First-principles data

orthorhombic Be2MgTe3 (space group Imm2, orthorhombic); GGA-PBEsol; volume: 25.4 Å3/atom
triclinic Ag9AlS6 (space group P1, triclinic); r²SCAN; volume: 19.6 Å3/atom
trigonal MgSSeZn (space group P3m1, trigonal), temperature: 300; HSE; largest eigenvalue of the κl tensor at 300 K (HSE06 + BTE): 12.87 W/(m·K); Tr(κL)/3 of the isotope-pure crystal at 300 K from the phonon Boltzmann equation with HSE06: 13.06 W/(m·K); four-phonon scattering fraction for heat-carrying phonons at 300 K (BTE, HSE06): 14.0 %; mean free path above which phonons carry half of the heat at 300 K (Boltzmann transport, HSE06): 103.2 nm; aa component of the lattice thermal conductivity tensor at 300 K (phonon Boltzmann equation, DFT-HSE06): 12.18 W/(m·K); bb component of the lattice thermal conductivity tensor at 300 K (BTE with HSE06 force constants): 12.18 W/(m·K)
Nb5Si3B (space group P63/mcm), (10-12) surface; r²SCAN; workfunction: 4.21 eV
spinel Fe2MnO4(110); r²SCAN+U; surface energy: 1.57 J/m2
tetragonal CrF3K; r²SCAN+U; maximum magnetic moment on an individual atom: 3.10 μB; magnetic polarization J: 0.00 T; energy advantage of parallel spin alignment over the best alternative arrangement: -4 meV per magnetic atom; vs experiment: CrF3K (monoclinic perovskite (I112/m), C2/m): ordered moment 3.34 μB (for Cr, 10 K, neutron powder diffraction)
tetragonal Al2BeN4Si (space group I-42m, tetragonal); r²SCAN; ΔEf: -1.47 eV/atom
triclinic CuO6Tb3 (space group P-1, triclinic); r²SCAN+U; mass per unit volume: 8.12 g/cc; E_hull (compound itself excluded from the hull): 29 meV per atom
monoclinic NaSb (space group P21/c, monoclinic); r²SCAN; magnetization M: 0.00 μ_B/atom
rhombohedral GeO3Pb (space group R-3, rhombohedral); HSE; calculated minimum vertical gap between the valence and conduction bands: 4.09 eV
monoclinic AgAuS (space group P21/m, monoclinic); r²SCAN; volume: 22.8 Å3/atom
monoclinic Au4HfLi (space group C2/m, monoclinic); r²SCAN; incompressibility: 113 GPa